Simulation summary

Formula	Symmetry	Functional	Remark	Result	lab value
Sc₁₁Ga₂₀VO₄₈	No. 22	HSE06	-	calculated smallest valence-to-conduction band separation at the same k-point 4.55 eV	-
Mg₂ZnO₃	No. 164	HSE06	-	calculated smallest valence-to-conduction band separation at the same k-point 5.08 eV	-
RbAlSiO4	Pna21	HSE06	-	calculated smallest valence-to-conduction band separation at the same k-point 6.25 eV; calculated E_gap with SO coupling 6.25 eV	-
Au₂Al₂TeSe₃	No. 5	HSE06	-	calculated smallest valence-to-conduction band separation at the same k-point 1.92 eV; calculated E_gap with SO coupling 1.84 eV	-
ZnGa₂GeN₄	No. 121	r²SCAN	-	calculated smallest valence-to-conduction band separation at the same k-point 2.09 eV	ZnGa2GeN4 (alloy, P63mc): band gap = 3.02 eV
MgGaAlSe4	I-4	HSE06	-	calculated smallest valence-to-conduction band separation at the same k-point 3.19 eV; crystal density 4.04 g/cm^3; formation energy with respect to competing phases 0 meV atom⁻¹	-
BaMn2O4	P21/m	HSE06	-	calculated smallest valence-to-conduction band separation at the same k-point 3.17 eV	-
MgSnTeO₆	No. 163	HSE06	-	calculated smallest valence-to-conduction band separation at the same k-point 4.20 eV	-
Y₃Si₆N₁₁	No. 100	HSE06	-	calculated smallest valence-to-conduction band separation at the same k-point 4.34 eV; calculated E_gap with SO coupling 4.29 eV	-
CuZn₂GaSe₄	No. 82	HSE06	-	calculated smallest valence-to-conduction band separation at the same k-point 1.64 eV; crystal density 5.31 g/cm^3; formation energy with respect to competing phases 6 meV atom⁻¹	-
Li₂PdO₂	No. 71	HSE06	-	calculated smallest valence-to-conduction band separation at the same k-point 3.73 eV	-
BaMg₂O₃	No. 71	HSE06	-	calculated smallest valence-to-conduction band separation at the same k-point 4.93 eV; calculated E_gap with SO coupling 4.71 eV	-
cupromolybdite (Cu₃Mo₂O₉)	-	r2SCAN+U	-	calculated smallest valence-to-conduction band separation at the same k-point 2.13 eV	-
Cs₂HfW₃O₁₂	No. 166	HSE06	-	calculated smallest valence-to-conduction band separation at the same k-point 4.03 eV	-
AgIn2SbTe2	I-4m2	HSE06	-	calculated smallest valence-to-conduction band separation at the same k-point 0.47 eV; crystal density 5.73 g/cm^3; formation energy with respect to competing phases 9 meV atom⁻¹	-
Nd3Fe5O12	Ia-3d	r2SCAN+U	4f levels left out	calculated smallest valence-to-conduction band separation at the same k-point 2.32 eV	-